Computed values

PBEsol run on trigonal Ru₇Ta₅ (No. 164) finished: formation energy from the elements = -0.1 eV/atom
r2SCAN run on monoclinic Ag₂PtBa₄ (No. 12), (110) surface plane, 4.5 Å thick film finished: mean nearest-neighbour distance = 2.932 angstrom, height difference between the highest and lowest nuclei in the film = 2.555 angstrom, shortest nearest-neighbor distance = 2.715 angstrom
r2SCAN run on cubic BiNb₁₂Sb₃ (No. 202) finished: V/N = 19 Å3/atom
HSE06 run on tetragonal Ga₃Mn₂ (No. 83), Pb dopant on a Ga site (next to 8 Ga and 4 Mn), 1/18 substitution (remark: doubtful: it includes the strain energy of another functional's geometry) finished: substitution energy = 0.6 eV
GW (G0W0@r²SCAN) run on monoclinic iridium diphosphide (No. 14) finished: calculated band gap = 1.3 eV; vs experimental value: optical gap 1.1 eV (arsenopyrite, single crystal, 295 K, contains 0.24 wt% Sn and 0.006 wt% Cu, optical absorption)
r²SCAN+D3(BJ) run on monoclinic HfSTe (No. 10), isolated sheet, layer number N = 1 finished: cleaving energy = 0.3 J m⁻²
OFR2 run on tetragonal PtTe (No. 131) finished: average DOS within approximately ±0.2 eV of the Fermi level = 0.128 states/eV per atom
PBEsol run on trigonal Ag₃Rh₂Mg₄ (No. 164) finished: lowest optical-branch frequency at the BZ center (negative for an imaginary mode) = 70.77 1/cm
HSEsol run on Bi4Sb2Se4Te5 (Cm), sheet, 1 layer (remark: doubtful) finished: ionisation energy = 5.6 eV
PET-OMAD-S (machine-learned potential) run on rhombohedral Sn₃Si₂ (No. 160) finished: V/N = 28 Å3/atom
MACE-MPA-0 (machine-learned potential) run on tetragonal Ni₂RuW (No. 139) finished: G_VRH = 106.0 GPa, E_Hill = 282.8 GPa, C11 = 361.1 GPa, C12 = 257.8 GPa, C13 = 222.2 GPa, C33 = 419.3 GPa
rev-vdW-DF2 run on rhombohedral Zn₃Mg₂SSe₄ (No. 160) finished: calculated max. energy gap near EF = 1.494 eV, calculated E_gap (HOMO-LUMO) = 1.494 eV
r²SCAN+rVV10 run on MnHfF6 (Fm-3m), Y substituting for Hf, 1 in 4 finished: substitution energy = 0.4 eV
r2SCAN run on cubic GaTi₃ (No. 221) finished: V/N = 16 Å3/atom; vs experimental value: GaTi3 (P63/mmc): volume 16.54 Å³/atom (diffraction)
PBEsol run on tetragonal CrW₂TiN₂ (No. 99) finished: bulk modulus K = 329 GPa
r²SCAN+SOC run on tetragonal ZnPdLa₂As₂O₂ (No. 115), neutral vacancy on the La sublattice, simulation box of 32 atoms finished: average DOS within approximately ±0.4 eV of the Fermi level = 0.356 states/eV per atom
PBEsol run on orthorhombic zinc oxide (No. 62), (001) surface plane, 13.0 Å thick film finished: calculated band gap = 0.9 eV; vs experimental value: bulk ZnO (P63mc): band gap 3.37 eV (300 K)
HSE12 run on CuGeO3, neutral Cu vacancy in a sheet, 30-atom cell (remark: not the ground state) finished: CBM depth below vacuum = 6.7 eV
SevenNet-l3i5 (machine-learned potential) run on orthorhombic ZnMg₃O₄ (No. 44), (100) surface plane, 5.2 Å thick film finished: surface formation energy = 1.1 J m⁻²
r2SCAN run on tetragonal Y₂La₂O (No. 123) finished: average DOS within approximately ±0.4 eV of the Fermi level = 0.936 states/eV per atom
LDA run on hexagonal yttrium indium oxide (No. 185), Mo dopant on an In site, 1/6 substitution finished: total spin magnetic moment of the cell = 0.946 μB, maximum spin magnetic moment on a single atom = 0.816 μB
rVV10 run on rhombohedral HfTeHI (No. 160) finished: V/N = 23 Å3/atom
rev-vdW-DF2 run on orthorhombic MoAgCuTe₄ (No. 16) finished: E_mix (ref. Cu₂MoTe₄ and Ag₂MoTe₄, both P4̄2m) = -0.660 meV/atom
r2SCAN run on hexagonal AlBaBO₃F₂ (No. 190), As dopant on an O site, 1/18 substitution finished: substitution energy = 8.5 eV